Within PBE+D3(BJ), Sb2Te3 (#166) (ε_biax = +1% in the (0001) plane) (remark: without LO-TO splitting) is found to have a top zone-centre optical mode of 164 cm⁻¹. As measured, unstrained Sb2Te3 (R-3m) has a highest zone-centre phonon of 166.4 cm⁻¹ (Raman).
Within rigid-ion Morse (force field), SnZrBa2O6 (#123) (remark: without LO-TO splitting) is found to have a top zone-centre optical mode of 847 cm⁻¹.
NbAl2SbO8 (#8) was studied in DFT-PBEsol (remark: without LO-TO splitting), where its top zone-centre optical mode equals 927 cm⁻¹.
Within PET-MAD-S 1.6 (machine-learned potential), In8SeS4Te3 (#35) (remark: without LO-TO splitting) is found to have a top zone-centre optical mode of 312 cm⁻¹.
Cd2SSe (P3m1) (at 1.5 GPa) was studied in SevenNet-l3i5 (machine-learned potential) (remark: without LO-TO splitting), where its top zone-centre optical mode equals 252 cm⁻¹.
Within WC, Al3Hg (#187) (remark: without LO-TO splitting) is found to have a top zone-centre optical mode of 326 cm⁻¹.
Within DFT-r2SCAN, InCr2 (#139) (remark: without LO-TO splitting) is found to have a top zone-centre optical mode of 354 cm⁻¹.
K2Sb2Al2O7 (P-3m1) (+1.2% shear strain between [1-100] and [0001]) was studied in r²SCAN+D3(BJ)-ATM (remark: without LO-TO splitting), where its top zone-centre optical mode equals 1012 cm⁻¹.
Within DFT-PBEsol, a sheet of ZrNCl (+0.75% uniaxial strain in its plane, at right angles to a shortest lattice vector) (remark: without LO-TO splitting) is found to have a top zone-centre optical mode of 656 cm⁻¹.
stannite HgCu2GeS4 (#121) was studied in SevenNet-0+D3(BJ) (machine-learned potential) (remark: without LO-TO splitting), where its top zone-centre optical mode equals 355 cm⁻¹.
Pb2W (#180) was studied in DFT-PBE (remark: without LO-TO splitting), where its top zone-centre optical mode equals 148 cm⁻¹.
Within MACE-MPA-0 (machine-learned potential), NbLiO2 (#194) (remark: without LO-TO splitting) is found to have a top zone-centre optical mode of 534 cm⁻¹.
Within PET-OMat-S (machine-learned potential), Na3VAs2Cl2 (Fmm2) (remark: without LO-TO splitting) is found to have a top zone-centre optical mode of 399 cm⁻¹.
PdNiSn8 (C222) was studied in DFT-PBE (remark: without LO-TO splitting), where its top zone-centre optical mode equals 175 cm⁻¹.
AuK2F5 (#63) was studied in SevenNet-l3i5+D3(BJ) (machine-learned potential) (remark: without LO-TO splitting), where its top zone-centre optical mode equals 548 cm⁻¹.
Within SevenNet-l3i5 (machine-learned potential), TiPbO2Se (#99) (remark: without LO-TO splitting) is found to have a top zone-centre optical mode of 419 cm⁻¹.
Within SevenNet-0+D3(BJ) (machine-learned potential), Mg4Zr2SnSiN8 (P1) (remark: without LO-TO splitting) is found to have a top zone-centre optical mode of 786 cm⁻¹.
Within r²SCAN+rVV10, CdI2-type NiTe2 (remark: without LO-TO splitting) is found to have a top zone-centre optical mode of 225 cm⁻¹.
1T-HfSe2 (P-3m1) was studied in DFT (LDA) (remark: without LO-TO splitting), where its top zone-centre optical mode equals 219 cm⁻¹.
Within SevenNet-l3i5 (machine-learned potential), KLiBi2O6 (R32) (remark: without LO-TO splitting) is found to have a top zone-centre optical mode of 641 cm⁻¹.
Within DFT-PBE, SnTiBa2O6 (#25) ((001) biaxial strain, ε∥ = +2%, ε⊥ = 0) (remark: without LO-TO splitting) is found to have a top zone-centre optical mode of 601 cm⁻¹.
Within revPBE, Ga2NAs (P-4m2) (remark: without LO-TO splitting) is found to have a top zone-centre optical mode of 432 cm⁻¹.
Within WC, tetragonal WSi2 (I4/mmm) (remark: without LO-TO splitting) is found to have a top zone-centre optical mode of 448 cm⁻¹. When WSi2 (I4/mmm) is measured, the highest zone-centre phonon is 450 cm⁻¹ (film, Raman scattering).
Mo3Hf3C2N4 (#156) was studied in PET-MAD-S 1.6 (machine-learned potential) (remark: without LO-TO splitting), where its top zone-centre optical mode equals 609 cm⁻¹.